Experiment gives MnTe (F-43m) a highest zone-centre phonon of 190 cm⁻¹ (film, 17 K, Raman scattering). hybrid DFT (HSE06) predicts that wurtzite MnTe in P63mc (remark: not the ground state; without LO-TO splitting) has an ω_max(Γ) of 183 cm-1.
optB88-vdW gives monoclinic BaSr₃Li₃AgAs₄ in #8 (remark: doubtful: it includes the strain energy of another functional's geometry) an enthalpy of mixing ΔH_mix from the Imm2 end members Ba₄Li₃AgAs₄ and Sr₄Li₃AgAs₄ of 3.844 meV atom⁻¹.
rVV10 gives monoclinic Ga₃AlAsP₃ in #6 (remark: doubtful: it includes the strain energy of another functional's geometry) a heat of formation of -0.4 eV atom⁻¹.
hybrid DFT (HSE06) predicts that cubic Ba₄PoTe₃ in #221 has a calculated electronic band gap of 2.2 eV.
DFT (PBEsol) gives V8N in Fm-3m a V/N of 12 Å³/atom.
PET-OMat-S (machine-learned potential) gives rock-salt CaTe in Fm-3m (-3.6% biaxial strain in the (001) plane) a direction-averaged lattice contribution to the thermal conductivity at room temperature of 13.13 W/(m·K), a phonon thermal conductivity perpendicular to the c-axis at room temperature of 15.48 W/(m·K), a c-axis component of the lattice thermal conductivity tensor at room temperature of 8.422 W/(m·K) and a mean κ_lat of the monoisotopic crystal at room temperature of 13.72 W/(m·K).
PET-OMat-S (machine-learned potential) predicts that tetragonal V₂WIn in #123 has a V/N of 16 Å³/atom.
PET-OMat-S+D3(BJ) (machine-learned potential) predicts that cubic In₃AlBi₄ in #215 has a G_Hill of 14.50 GPa, a Hill-averaged Young's modulus of 38.27 GPa, a C11 of 46.56 GPa, a C12 of 29.76 GPa, a C44 of 20.89 GPa and a Poisson's ratio νH in the Hill approximation of 0.320.
hybrid DFT (HSE06) predicts that tetragonal GdTeF in #129 has a V/N of 21 Å³/atom.
DFT (PBEsol) gives AgBi3O6 in P2/m a heat of formation of -1.0 eV atom⁻¹.
DFT (PBEsol) predicts that tetragonal BaSrW₂O₈ in #82 has a heat of formation of -2.7 eV atom⁻¹.
PET-OMat-S (machine-learned potential) predicts that orthorhombic V₂W₂C₃ in #44 has a K0 of 282 GPa.
DFT (PBEsol) gives triclinic AgGeSiAsP₂ in #1 a V/N of 21 Å³/atom.
HSE12 predicts that In6GaSbAs6 in R3m has a calculated smallest valence-to-conduction band gap at the same k-point of 0.478 eV.
DFT (r2SCAN) predicts that Al3Ga3P4As2 in P3m1 has an electron band mass of 0.36 m₀.
DFT (r2SCAN) gives trigonal In₆P₃AsSb₂ in #156 (under uniaxial strain of -1% in the [11̄00] direction) a strain energy per atom of 0.526 meV atom⁻¹ and a σ (uniaxial, tension positive) of -0.661 GPa.
MACE-MPA-0+D3(BJ) (machine-learned potential) predicts that rhombohedral LiTlO in #166 has a heat of formation of -1.3 eV atom⁻¹.
r2SCAN+D3(BJ) predicts that monoclinic VMoNbS₆ in #8 ((001)-plane biaxial strain: +1%) has a lowest Γ-point phonon frequency excluding acoustic modes (imaginary reported as negative) of 120.9 cm-1.
hybrid DFT (HSE06) gives rhombohedral CsNaBr₂ in #166 (at 3 gigapascals) a calculated smallest valence-to-conduction band gap at the same k-point of 5.391 eV.
As measured, unstrained PtS2 (P-3m1) has a band gap of 0.95 eV (layer-type structure). r2SCANh predicts that hexagonal platinum disulphide in #186 ((0001)-plane biaxial strain: +0.8%) has a calculated electronic band gap of 1.4 eV.
hybrid DFT (HSE06) gives rhombohedral In₂Al₅P₇ in #160 a calculated electronic band gap of 1.9 eV.
DFT (PBEsol) gives Na3LiSe2 in P-4m2 a C33 of 49.47 GPa, a C44 of 10.61 GPa, a Poisson's ratio νH in the Hill approximation of 0.289, a vL (polycrystal) of 4.081 km/s, a polycrystalline shear wave velocity of 2.224 km/s and a Debye characteristic temperature from elastic data of 256.0 K.
hybrid DFT (HSE06) gives monoclinic CaZrBi₂ in #12 a calculated electronic band gap of 0.0 eV.
DFT (PBEsol) predicts that tetragonal LiSr₂NS in #123 has a lowest Γ-point phonon frequency excluding acoustic modes (imaginary reported as negative) of 22.28 cm-1.
DFT (PBEsol) predicts that tetragonal Zn₂PtAg in #123 has an intraband plasma frequency ωp (isotropic average) of 7.914 eV, an intraband plasma energy for polarisation parallel to the basal plane of 8.789 eV, a Drude plasma energy ħω_p along the c axis of 5.781 eV, a ρ0λ averaged over transport directions of 8.997 10⁻¹⁶ Ω m², a bulk resistivity × MFP, basal plane of 7.290 10⁻¹⁶ Ω m² and a c-axis resistivity–mean free path product of 16.92 10⁻¹⁶ Ω m².
DFT (PBEsol) predicts that cubic CaPdBi in #216 has a D(E) averaged from about 0.2 eV below to about 0.2 eV above EF of 0.707 states/eV per atom, a Fermi-surface average of vF of 4.727 10⁵ m/s, a G_Hill of 25.36 GPa, a Hill-averaged Young's modulus of 67.35 GPa, a C11 of 110.8 GPa and a C12 of 42.35 GPa.
DFT (PBEsol) gives Nb2O2I3Br in P1 (remark: doubtful: it includes the strain energy of another functional's geometry) a heat of formation of -1.5 eV atom⁻¹.
DFT-LDA predicts that trigonal Ge₂In₂Te₅ in #164 has a V/N of 27 Å³/atom.
DFT (r2SCAN) predicts that monoclinic Pb₃S₂I₂ in #12 has an a of 13.98 Å, a b-axis lattice constant of 4.291 Å, a lattice constant c of 8.453 Å, a crystal density of 6.236 g/cm3, a mean nearest-neighbor separation of 2.919 Å and a cell angle beta (conventional cell) of 99.40 deg.
DFT (r2SCAN) predicts that Ni2PdSe4 in Cmmm has a crystal density of 7.104 g/cm3, a mean nearest-neighbor separation of 2.495 Å, an a of 6.989 Å, a b-axis lattice constant of 10.03 Å, a lattice constant c of 3.601 Å and an average distance from the Se site to its first coordination shell of 2.503 Å.
mBJ predicts that triclinic Ga₄Se₃S₅ in #1 ((001)-plane biaxial strain: -2.4%) has a calculated smallest valence-to-conduction band gap at the same k-point of 1.827 eV.
hybrid DFT (HSE06) predicts that Mg2Li in C2/c has a heat of formation of 0.0 eV atom⁻¹.